According to HSE06, Sc4Cu4O4SSe3 (P4mm) has a calculated minimum direct band gap of 2.452 eV.

At the M06-SX level, BeCN2 (I-4m2) shows a calculated minimum direct band gap of 5.871 eV.

At the LDA level, C2N2 (Pbca) (at a pressure of 1 GPa) shows a calculated minimum direct band gap of 4.511 eV.

According to HSE06, Al2GaN3 (Immm) (at a pressure of 4 GPa) has a calculated minimum direct band gap of 4.410 eV. Experimentally, Al2GaN3 (alloy, P63mc) has a band gap of 4.87 eV (film, optical transmittance and reflectance).

According to HSE06, BeHPSr (P3m1) has a calculated minimum direct band gap of 3.084 eV and a directionally averaged hole effective mass (harmonic mean) of 0.750 m_0.

At the evGW@r2SCAN level, SnCdHgZnS4 (Pm) shows a calculated minimum direct band gap of 2.966 eV.

According to HSE06, coesite (O2Si) (C2/c) (+2.4% (100) biaxial strain) has a calculated minimum direct band gap of 7.521 eV. Measurements on unstrained O2Si (P42/mnm) find an optical gap of 8.75 eV (single crystal, 290 K, optical absorption threshold).

At the HSE06 level, CrMo2S2Se4 (P3m1) ((0001) biaxial strain, ε_∥ = -3%, ε_⊥ = 0) (remark: not the ground state; doubtful) shows a calculated minimum direct band gap of 0.206 eV.

At the DD-RSH-CAM level, Cl2FOP (P21/c) (at a pressure of 6 GPa) shows a calculated minimum direct band gap of 9.645 eV.

According to HSE06, AlLiO4Si (I-4) has a calculated minimum direct band gap of 7.527 eV.

According to vdW-DF3-opt2, GeO4Sr2 (P21/m) has a calculated minimum direct band gap of 3.588 eV.

At the r2SCAN level, PbSSeSn2Te (I4mm) shows a calculated minimum direct band gap of 0.375 eV.

According to HSEsol, CaO has a calculated minimum direct band gap of 5.629 eV. Experiment gives CaO (Fm-3m) a smallest direct gap of 6.88 eV (NaCl type, single crystal, 2 K, direct gap at X point).

According to optB88-vdW, cuprite Cu2O (uniaxial strain ∥ [111]: +2.25%) has a calculated minimum direct band gap of 0.479 eV. Experiment gives unstrained Cu2O (Pn-3m) a band gap of 2.1 eV (298 K).

At the HSEsol level, Br2PtS (P21/m) shows a calculated minimum direct band gap of 2.162 eV.

According to GW (G0W0@r2SCAN), ordered Sn0.5Ge0.25Si0.25O2 (Imm2) has a calculated minimum direct band gap of 4.019 eV.

According to DD-r2SCANH, InKSe2 (P-3m1) (fixed KScSe2 cell) has a calculated minimum direct band gap of 2.848 eV. In experiments on InKSe2 (C2/c), the band gap is 2.71 eV (film, UV/visible spectroscopy).

According to DD-r2SCANH, AgMgRbTe2 (I-4m2) (uniaxial strain ∥ [001]: -0.5%) has a calculated minimum direct band gap of 3.002 eV.

At the BEEF-vdW level, GaInTe4Zn (I-4) shows a calculated minimum direct band gap of 0.566 eV.

According to PBEsol, La2O4SeTeY2 (Amm2) (-2% (001) biaxial strain) has a calculated minimum direct band gap of 2.266 eV.

According to DD-PBE0, Ag2BiCl6Tl (R3) (+1% (0001) biaxial strain) has a calculated minimum direct band gap of 4.817 eV.

According to r2SCAN+SOC, S6Se2Zr (C2/m) has a calculated minimum direct band gap of 0.950 eV.

At the HSE06 level, AsHSr (P21/m) (-0.8% (010) biaxial strain) shows a calculated minimum direct band gap of 1.353 eV, an E_strain of 0.616 meV per atom and a mean in-plane stress σ_∥ (positive = tensile) of -0.557 GPa.

According to CAM-B3LYP+SOC, Sr2Ca2Mg2P2BiSb (Cm) has a calculated minimum direct band gap of 3.715 eV.